{"compound": "trigonal InBN2", "space_group": "P3m1", "method": "DFT (r2SCAN)", "computed minimum vertical band gap [eV]": 1.198}
{"compound": "SrCa3Hf4Sb8", "space_group": "R-3m", "system": "at 6 GPa", "method": "DFT (r2SCAN)", "volume change [%]": -8.226}
{"compound": "trigonal Sn6CuAu3Ni2", "space_group": "P-31m", "system": "+1% (0001) biaxial strain", "method": "MACE-MPA-0 (machine-learned potential)", "energy difference ΔE with respect to the unstrained lattice [meV atom⁻¹]": 1.828, "⟨σ∥⟩ (tension positive) [GPa]": 1.401}
{"compound": "cubic ZnPo", "space_group": "F-43m", "method": "PBEsol+SOC", "average volume per atom [Å³ per atom]": 31.6, "observed": "volume = 31.39 Å³/atom (diffraction)"}
{"compound": "HfTi2Cr2N5", "space_group": "R3m", "system": "R3m order with 30% unlike pairs", "method": "DFT (PBEsol)", "remark": "not the ground state", "enthalpy of formation [eV/atom]": -1.33}
{"compound": "cubic AlNi2Ti", "space_group": "Fm-3m", "system": "+0.8% (001) biaxial strain", "method": "LAK", "DOS within ~0.2 eV of EF [states/eV per atom]": 0.832, "avg. Fermi velocity vF [10⁵ m/s]": 3.027, "energy difference ΔE with respect to the unstrained lattice [meV atom⁻¹]": 1.016, "⟨σ∥⟩ (tension positive) [GPa]": 1.411}
{"compound": "triclinic C24H12B2N4S4", "space_group": "P-1", "system": "2 GPa", "method": "DFT-LDA", "average volume per atom [Å³ per atom]": 10.1, "observed": "C24H12B2N4S4 (P-1) at ambient pressure: volume = 12.53 Å³/atom (173 K, diffraction)"}
{"compound": "Zr4Ir2Co", "space_group": "R-3m", "system": "+2% biaxial strain in the (0001) plane, other dimensions held", "method": "DFT (PBEsol)", "magnetic moment [μB per atom]": 0.14}
{"compound": "MgAg2SnTe3Se", "space_group": "Cm", "method": "DFT (r2SCAN)", "unit cell dimension a [angstrom]": 8.976, "length of lattice vector b [angstrom]": 8.872, "lattice parameter c [angstrom]": 7.831, "ρ_calc [g/cm3]": 5.332, "average nearest-neighbour interatomic distance [angstrom]": 2.680}
{"compound": "chrysene (C18H12)", "system": "1 GPa", "method": "PET-OMAD-S+D3(BJ) (machine-learned potential)", "average volume per atom [Å³ per atom]": 8.3, "observed": "C18H12 (C2/c) at ambient pressure: volume = 9.49 Å³/atom (125 K, diffraction)"}
{"compound": "orthorhombic Rh2Mo2WNb", "space_group": "Imm2", "method": "r²SCAN+rVV10", "computed VBM–CBM gap [eV]": 0.00}
{"compound": "tetragonal Sn2PbSrO6", "space_group": "P42/mcm", "method": "DFT (r2SCAN)", "electron effective mass [m_0]": 0.45}
{"compound": "monoclinic V2Se3", "space_group": "C2/m", "system": "uniaxially strained by -0.8% along [010]", "method": "rVV10", "average volume per atom [Å³ per atom]": 20.1}
{"compound": "cubic MnSr3O", "space_group": "Pm-3m", "method": "PET-OMat-S (machine-learned potential)", "lowest zone-centre optic mode frequency (negative when imaginary) [cm-1]": 89.19}
{"compound": "TiGeO4", "space_group": "I-4", "system": "-0.75% biaxial strain in the (001) plane", "method": "rigid-ion Morse (force field)", "remark": "doubtful", "energy difference ΔE with respect to the unstrained lattice [meV atom⁻¹]": 0.589, "⟨σ∥⟩ (tension positive) [GPa]": -0.573}
{"compound": "orthorhombic Al3GaP4", "space_group": "Pmm2", "system": "-1.5% (100) biaxial strain", "method": "QSGW", "computed VBM–CBM gap [eV]": 2.25}
{"compound": "scheelite-type MoBaO4", "system": "-3% (001) biaxial strain", "method": "hybrid DFT (HSE06)", "computed VBM–CBM gap [eV]": 5.77, "observed": "unstrained MoBaO4 (I41/a): band gap = 4.43 eV (Urbach fit of absorption edge)"}
{"compound": "cubic VO2", "space_group": "Fm-3m", "system": "constrained to the WO2 lattice", "method": "vdW-DF2", "θD from the mean sound velocity [K]": 530.9, "observed": "unstrained VO2 (semiconducting (low-temperature), P21/c): Debye temperature = 750 K (150 to 300 K, calorimetric, heat capacity)"}
{"compound": "Ta2PdNi3Al2", "space_group": "P3m1", "method": "EAM (force field)", "average volume per atom [Å³ per atom]": 15.2}
{"compound": "tetragonal Co8Ir", "space_group": "I4/mmm", "method": "SevenNet-0 (machine-learned potential)", "remark": "without LO-TO splitting", "highest Γ-point phonon frequency [cm-1]": 249}
{"compound": "post-aragonite SrCO3", "method": "r²SCAN+rVV10", "remark": "doubtful", "electron effective mass [m_0]": 1.88}
{"compound": "trigonal Hg2Au2Mg3Sb4", "space_group": "P-3m1", "method": "DFT-LDA", "remark": "doubtful: the average over energy may be far from the value at the Fermi level itself, and can even change the other way", "DOS within ~0.4 eV of EF [states/eV per atom]": 0.337}
{"compound": "tetragonal Co8Ti", "space_group": "I4/mmm", "system": "uniaxially strained by -2.4% along [001]", "method": "mBEEF", "remark": "doubtful", "DOS within ~0.2 eV of EF [states/eV per atom]": 0.641, "spin polarization near the Fermi level [%]": -63.41, "largest local magnetic moment (spin contribution) [μ_B]": 1.654}
{"compound": "hcp Fe", "space_group": "P63/mmc", "method": "EAM (force field)", "average volume per atom [Å³ per atom]": 11.7, "observed": "Fe (Im-3m): volume = 11.64 Å³/atom (10 K, diffraction)"}
{"compound": "triclinic Sn4SbAs2", "space_group": "P1", "method": "PET-OMat-S (machine-learned potential)", "remark": "doubtful: it relaxed to a cell whose proportions differ from the given one's by over 8%", "VRH shear modulus G [GPa]": 10.37, "isotropic Young's modulus in the Voigt–Reuss–Hill (VRH) scheme [GPa]": 28.17, "Γ-point frequency of the computational cell's topmost phonon branch [cm-1]": 191.0, "energy per atom referenced to the I-42m atomic arrangement [meV atom⁻¹]": 6.981, "Poisson's ratio (Hill)": 0.359, "longitudinal wave velocity of the polycrystalline aggregate [km s⁻¹]": 2.906}
{"compound": "hexagonal Cu7Ag", "space_group": "P-6m2", "method": "SevenNet-0 (machine-learned potential)", "enthalpy of formation [eV/atom]": 0.25}
{"compound": "hexagonal GaTlHf4N2", "space_group": "P-6m2", "method": "MS1", "remark": "doubtful: it includes the strain energy of another functional's geometry", "enthalpy of formation [eV/atom]": -1.06}
{"compound": "tetragonal ZnNi8", "space_group": "I4/mmm", "system": "uniaxially strained by -2% along [110]", "method": "DFT (PBEsol)", "DOS within ~0.2 eV of EF [states/eV per atom]": 1.552, "spin polarization near the Fermi level [%]": -68.75, "largest local magnetic moment (spin contribution) [μ_B]": 0.507, "energy difference ΔE with respect to the unstrained lattice [meV atom⁻¹]": 2.035, "uniaxial stress (tension positive) [GPa]": -2.990}
{"compound": "triclinic Cu2AgAlNi12", "space_group": "P-1", "system": "+1.5% (010) biaxial strain", "method": "PBEsol+DMFT", "largest long-lived d-shell local moment in the paramagnetic state [μ_B]": 0.324, "instantaneous d-shell moment (maximum over sites) [μ_B]": 1.022, "quasiparticle mass enhancement factor m*/mb": 2.177}
{"compound": "trigonal Ga5AlN5As", "space_group": "P3m1", "method": "DFT-LDA", "DOS within ~0.4 eV of EF [states/eV per atom]": 0.100}
{"compound": "tetragonal Ni12Pt3Fe", "space_group": "P4/mmm", "method": "DFT (PBEsol)", "ρ_calc [g/cm3]": 12.25, "average nearest-neighbour interatomic distance [angstrom]": 2.499, "unit cell dimension a [angstrom]": 3.575, "lattice parameter c [angstrom]": 14.27, "avg. NN distance at the Pt site (12 neighbors) [angstrom]": 2.543}
{"compound": "SnZnSe2", "system": "sheet, +1.2% biaxial strain in its plane", "method": "HSE06@PBE", "remark": "doubtful", "E_vac − E_VBM [eV]": 5.88}